## C10H15N3O8 (P1)
r2SCAN+D3(BJ) results
cell volume per atom: 8.4 Å^3/atom
lab value: volume 8.78 Å³/atom (291 K, diffraction)